27R-carborundum, -0.8% axial strain in the [1-100] direction | EDIP (force field) | cell volume per atom: 10.3 Å³ per atom; vs expt.: unstrained SiC (27-layer polytype, R3m): volume = 10.34 Å³/atom (diffraction)
Ni3Co3FeMn [R-3m, no. 166], biaxially strained by +0.8% in the (0001) plane | DFT-PBEsol | cell volume per atom: 10.7 Å³ per atom
B2 ZnCu | SevenNet-l3i5 (machine-learned potential) | cell volume per atom: 13.0 Å³ per atom; vs expt.: volume = 12.77 Å³/atom (diffraction)
ordered BaZr0.5Ti0.5O3 [P4/mmm, no. 123] | PET-OMat-S (machine-learned potential) | cell volume per atom: 14.2 Å³ per atom